stannite-type CdCu₂Se₄Sn | r2SCAN meta-GGA | computed gap between the highest occupied and lowest unoccupied levels: 0.000 eV
N₈Sc₅Y₃ [Pm], V_N⁰ (site 1 of 8), 32-site supercell | r2SCAN meta-GGA | computed largest energy gap near the Fermi level: 0.456 eV | computed gap between the highest occupied and lowest unoccupied levels: 0.000 eV
GaRhZr₄ [I422], (100) slab, 16.6 Å thick | HSE12 (remark: doubtful: it includes the strain energy of another functional's geometry) | surface energy γ: 1.92 J m⁻²
NbTaTi [P3m1], V_Ta⁰, pure-element reservoirs, 27-atom supercell | SevenNet-0 (machine-learned potential) | E_form: 2.26 eV
VSe2H [R3m], sheet, 1 layer | r2SCAN meta-GGA (remark: doubtful: it includes the strain energy of another functional's geometry) | formation energy: -0.58 eV/atom
Al₁₁CaRh [P1̄], Alᵢ⁰, pure-element reservoirs, 26-atom supercell | SevenNet-l3i5 (machine-learned potential) | E_form: 1.31 eV
C₆Mn₂₃ [Fm3̄m], Sn_Mn (3-fold site), site fraction 1/23 | r2SCAN meta-GGA (remark: doubtful) | largest local spin magnetic moment μ_spin: 3.627 Bohr magnetons
LaRh₂Zn₅ [Immm] | WC | density of states N(E) averaged over approximately EF ± 0.4 eV: 0.467 states/eV per atom
hcp Au, (112̄0) slab, 5.7 Å thick | HSE06 hybrid DFT (remark: doubtful: it includes the strain energy of another functional's geometry) | surface energy γ: 0.98 J m⁻² [experimental value: Au (fcc, Fm-3m): mean surface energy = 1.4 J/m² (solid surface tension)]
delafossite AgAlO₂ [R3̄m], Ni_Al, 14.3% Ni doping | DSH | computed largest energy gap near the Fermi level: 2.194 eV | computed gap between the highest occupied and lowest unoccupied levels: 0.000 eV | net magnetic moment of the simulation cell (spin only): 1 Bohr magnetons | largest local spin magnetic moment μ_spin: 1.652 Bohr magnetons [experimental value: undoped AgAlO2 (3-layer polytype, R-3m): band gap = 3.2 eV (powder, diffuse reflectance)]
AlGa₂Sr [Pnma], (010) slab, 10.4 Å thick | HISS | computed band gap Eg: 0.00 eV
BaF₁₂V₂ [P1] | r2SCAN+D3(BJ) | volume: 14.2 Å3/atom